C15 LaNi2 [Fd-3m] | r²SCAN | mean density of states in a window of roughly ±0.2 eV centred on E_F: 0.552 states/eV per atom
CuSiAsS [R3m] | PBEsol (remark: doubtful) | direction-averaged lattice contribution to the thermal conductivity at 300 K: 17.37 W m⁻¹ K⁻¹ | c-axis phonon thermal conductivity κ_ph at T = 300 K: 13.68 W m⁻¹ K⁻¹ | Tr(κ_L)/3 at 300 K with zero isotopic mass variance: 17.57 W m⁻¹ K⁻¹
LiPd2In [Fm-3m] | optB88-vdW | lowest zone-center optical phonon frequency (negative if imaginary): 115.2 cm-1
Ca4Bi6O13 [Amm2] | HSE06 | lattice constant a: 7.240 angstrom | b: 17.54 angstrom | lattice constant c: 5.932 angstrom | mass per unit volume: 7.153 g/cm3 | average nearest-neighbor distance: 2.134 angstrom | shortest O–neighbor distance in the first coordination shell: 2.039 angstrom; vs lab value: a = 7.206 Å (X-ray diffraction, on the paper's own axes)